DFT results

When ilmenite-type LiTaO3 [R-3] is calculated with vdW-DF-cx (remark: without LO-TO splitting), the top optical phonon is 777 cm⁻¹.
We ran Tersoff (force field) on rhombohedral GeSi<sub>3</sub> [R3m] (under an applied pressure of 3 GPa) (remark: without LO-TO splitting) and found that its top optical phonon is 540 cm⁻¹. When Si0.75Ge0.25 (diamond-type random alloy, Fd-3m) is measured, the highest zone-centre phonon is 502 cm⁻¹ (film, 300 K, Raman scattering).
We ran SevenNet-0 (machine-learned potential) on hcp Fe (under biaxial strain of +2.25% in the (10-10) plane) (remark: without LO-TO splitting) and found that its top optical phonon is 142 cm⁻¹.
When monoclinic In<sub>3</sub>AlB<sub>2</sub>P<sub>6</sub> [Cm] is calculated with PET-MAD-S 1.6 (machine-learned potential) (remark: without LO-TO splitting), the top optical phonon is 661 cm⁻¹.